{"formula": "hexagonal WMoSe3S", "sg": "P-6m2, hexagonal", "case": "mobile electrons", "xc": "HSE06 + spin-orbit coupling", "S (900 K, doping 1e+18 cm⁻³) [uV/K]": -440, "S (900 K, doping 1e+19 cm⁻³) [uV/K]": -333, "S (900 K, doping 1e+20 cm⁻³) [uV/K]": -146}
{"formula": "cubic LuNi4Cd", "sg": "F-43m, cubic", "xc": "r²SCAN", "intrinsic resistivity at 300 K [μΩ·cm]": 11}
{"formula": "Ba4Mn3ScO12", "sg": "R-3m", "xc": "r2SCAN+U", "√⟨u_c²⟩ of O at 298 K [angstrom]": 0.086, "√⟨u_⊥c²⟩ of O at 298 K [angstrom]": 0.084}
{"formula": "Mg6Sn2Ge", "sg": "Immm", "case": "at 600 K", "xc": "r²SCAN", "median free path ℓ of the phonons that carry heat [nm]": 22, "median phonon group velocity (heat-carrying modes) [km s⁻¹]": 2.6, "median τph (heat carriers) [ps]": 6.8}
{"formula": "monoclinic Pb4TiO6", "sg": "Cc, monoclinic", "xc": "r²SCAN", "wavenumber of the most intense infrared band [cm-1]": 607, "integrated molar absorption coefficient of the strongest IR band [km/mol]": 1433, "combined IR intensity of all vibrational modes [km/mol]": 10036, "highest polar LO phonon frequency [cm-1]": 767}
{"formula": "monoclinic Sr2Mg(BO3)2", "sg": "C2/m, monoclinic", "case": "mobile electrons", "xc": "r2SCAN + spin-orbit coupling", "S (600 K, doping 1e+18 cm⁻³) [uV/K]": -545, "S (600 K, doping 1e+19 cm⁻³) [uV/K]": -348, "S (600 K, doping 1e+20 cm⁻³) [uV/K]": -169, "S (600 K, doping 1e+21 cm⁻³) [uV/K]": -69}
{"formula": "SrZn(SeO4)2", "sg": "R-3", "xc": "r²SCAN", "√⟨u_c²⟩ of Sr at 298 K [angstrom]": 0.140, "√⟨u_⊥c²⟩ of Sr at 298 K [angstrom]": 0.122, "√⟨u_c²⟩ of Zn at 298 K [angstrom]": 0.101, "√⟨u_⊥c²⟩ of Zn at 298 K [angstrom]": 0.093, "√⟨u_c²⟩ of Se at 298 K [angstrom]": 0.091, "√⟨u_⊥c²⟩ of Se at 298 K [angstrom]": 0.081}
{"formula": "orthorhombic Ba2LaAlS5", "sg": "Cmc2_1, orthorhombic", "xc": "r2SCAN+rVV10", "remark": "without LO-TO splitting", "highest Γ-point phonon frequency [cm-1]": 500}
{"formula": "monoclinic SrGaF5", "sg": "C2/c, monoclinic", "case": "mobile electrons", "xc": "r2SCAN + spin-orbit coupling", "S (900 K, doping 1e+18 cm⁻³) [uV/K]": -566, "S (900 K, doping 1e+19 cm⁻³) [uV/K]": -369, "S (900 K, doping 1e+20 cm⁻³) [uV/K]": -182}
{"formula": "SrNb2O6", "sg": "Pbam", "xc": "r²SCAN", "electronic dielectric constant": 4.71, "ε0 − ε∞": 44.6, "refractive index (RI)": 2.17, "birefringence": 0.294, "reflectance R (hν < Eg)": 0.136, "electronic polarizability αe [Å³ per formula unit]": 15.9}
{"formula": "BaCu2S2", "sg": "I4/mmm", "case": "electrons", "xc": "r2SCAN + spin-orbit coupling", "remark": "The undoped crystal's own electrons and holes change the coefficient by 10 μV/K or more up to 10¹⁹ per cm³ at 900 K, and the second set's often at heavier doping and lower temperature too. Those values hang on the gap, and on giving electrons and holes the same relaxation time. r2SCAN usually makes a gap too narrow. HSE06 gives these bands a gap of 1.45 eV", "maximum PF/τ at 300 K with a Seebeck coefficient of at least 100 μV/K in magnitude [×10¹⁰ W/(m K² s)]": 4.7}
{"formula": "orthorhombic RuTe2", "case": "at 600 kelvin", "xc": "r²SCAN", "lattice thermal conductivity κL of an individual 100 nm crystallite along the a axis [W/m·K]": 7.5, "lattice thermal conductivity along the b axis within a single 100 nm grain [W/m·K]": 6.8, "phonon thermal conductivity in the c direction inside one 100 nm grain [W/m·K]": 9.0}
{"formula": "rhombohedral LaOF", "case": "at 300 kelvin", "xc": "r²SCAN", "median free path ℓ of the phonons that carry heat [nm]": 24, "median phonon group velocity (heat-carrying modes) [km s⁻¹]": 2.8, "median τph (heat carriers) [ps]": 8.2}
{"formula": "orthorhombic RuC4O4", "sg": "Ibam, orthorhombic", "case": "mobile electrons", "xc": "HSE06 + spin-orbit coupling", "maximum power factor per unit relaxation time (PF/τ) at 300 K [×10¹⁰ W/(m K² s)]": 36, "maximum power factor per unit relaxation time (PF/τ) at 600 K [×10¹⁰ W/(m K² s)]": 55, "maximum power factor per unit relaxation time (PF/τ) at 900 K [×10¹⁰ W/(m K² s)]": 62}
{"formula": "rhombohedral Li6TeO6", "sg": "R-3, rhombohedral", "xc": "r²SCAN", "Li-projected ⟨ωph⟩ [cm-1]": 403, "Te-projected ⟨ωph⟩ [cm-1]": 259, "O-projected ⟨ωph⟩ [cm-1]": 442}
{"formula": "rhombohedral ZnNiF6", "sg": "R-3, rhombohedral", "case": "at 300 kelvin", "xc": "r2SCAN+U", "lattice thermal conductivity κL of an individual 100 nm crystallite along the a axis [W/m·K]": 4.2, "lattice thermal conductivity along the b axis within a single 100 nm grain [W/m·K]": 4.2, "phonon thermal conductivity in the c direction inside one 100 nm grain [W/m·K]": 5.7}
{"formula": "rhombohedral LaAg3S3", "sg": "R-3, rhombohedral", "xc": "r²SCAN", "√⟨u_c²⟩ of Ag at 298 K [angstrom]": 0.152, "√⟨u_⊥c²⟩ of Ag at 298 K [angstrom]": 0.156, "√⟨u_c²⟩ of La at 298 K [angstrom]": 0.096, "√⟨u_⊥c²⟩ of La at 298 K [angstrom]": 0.094, "√⟨u_c²⟩ of S at 298 K [angstrom]": 0.110, "√⟨u_⊥c²⟩ of S at 298 K [angstrom]": 0.110}
{"formula": "monoclinic Ra2MgCl6", "sg": "P2_1/c, monoclinic", "case": "at 300 kelvin", "xc": "r2SCAN+rVV10", "median free path ℓ of the phonons that carry heat [nm]": 5.4, "median phonon group velocity (heat-carrying modes) [km s⁻¹]": 1.2, "median τph (heat carriers) [ps]": 4.4}
{"formula": "orthorhombic Cd2SnO4", "xc": "r²SCAN", "V/N [Å^3/atom]": 13, "expt.": "volume = 12.51 Å³/atom (diffraction)"}
{"formula": "hexagonal Ca(OH)Cl", "sg": "P6_3mc, hexagonal", "xc": "r²SCAN", "Ca-projected ⟨ωph⟩ [cm-1]": 197, "O-projected ⟨ωph⟩ [cm-1]": 378, "H-projected ⟨ωph⟩ [cm-1]": 1624, "Cl-projected ⟨ωph⟩ [cm-1]": 152}
{"formula": "tetragonal Sc2IrO6", "sg": "P4_2/mnm, tetragonal", "xc": "r²SCAN", "net magnetic moment μ [μ_B/atom]": 0.0}
{"formula": "Sr5SeS4", "sg": "C2/m", "case": "at 600 K", "xc": "r2SCAN+rVV10", "frequency below which phonons contribute 50% of κL in 100 nm grains [cm-1]": 72, "frequency below which phonons contribute 90% of κL in 100 nm grains [cm-1]": 132}
{"formula": "Y2Ag2TeSe3", "sg": "Cm", "case": "electrons", "xc": "HSE06 + spin-orbit coupling", "maximum power factor per unit relaxation time (PF/τ) at 300 K [×10¹⁰ W/(m K² s)]": 7.0, "maximum power factor per unit relaxation time (PF/τ) at 600 K [×10¹⁰ W/(m K² s)]": 24, "maximum power factor per unit relaxation time (PF/τ) at 900 K [×10¹⁰ W/(m K² s)]": 47}
{"formula": "tetragonal ZnIn2Te4", "sg": "P-42m, tetragonal", "xc": "r2SCAN and r2SCAN+rVV10", "remark": "signs depend on the cell's orientation", "r41 [pm/V]": -6.10, "r63 [pm/V]": -4.92}